Compound; Space group; Method; Result; measured
A15 Cr3Ga; -; AM05; lattice constant a 4.531 Å; a = 4.652 Å (diffraction)
PdGa; P213; DFT (r2SCAN); lattice constant a 4.915 Å; a = 4.88 Å (FeSi type (B20))
alpha-TiAu; -; r²SCANh; "lattice constant a 3.307 Å; lattice constant c 6.113 Å"; a = 3.33 Å (TiCu type (B11), room-temperature phase)
AuGa2; Fm-3m; B3LYP; lattice constant a 6.319 Å; a = 6.076 Å (C1)
B2 ErAu; -; vdW-DF2; lattice constant a 3.660 Å; a = 3.527 Å (diffraction)
Sr3Cu2Sc2O5S2; I4/mmm; SCAN; "lattice constant a 4.056 Å; lattice constant c 25.835 Å"; a = 4.07, c = 26.02 Å (powder X-ray diffraction)
V2AlC MAX phase; P63/mmc; r²SCAN+rVV10; "lattice constant a 2.880 Å; lattice constant c 13.097 Å"; a = 2.911, c = 13.101 Å (single crystal, single-crystal X-ray diffraction)
cubic barium titanate; Pm-3m; revTPSS; lattice constant a 3.996 Å; a = 4.009 Å (cubic, phase above 120 C)
zincblende cadmium selenide; -; vdW-DF3-opt2; lattice constant a 6.132 Å; a = 6.077 Å (zinc blende, perpendicular to surface, X-ray diffraction)
Tl3PS4; Pnma; SCAN; "lattice constant a 8.859 Å; lattice constant b 10.845 Å; lattice constant c 9.096 Å"; a = 8.733, b = 10.849, c = 8.959 Å (diffraction, on the paper's own axes)
Tl4Ta2S11; P-1; DFT (r2SCAN); "lattice constant a 7.974 Å; lattice constant b 9.015 Å; lattice constant c 13.343 Å; cell angle α 72.25 degrees; cell angle β 89.06 degrees; cell angle γ 85.27 degrees"; -
B2 ZrRu; Pm-3m; DFT-PBE; lattice constant a 3.270 Å; a = 3.25 Å (diffraction)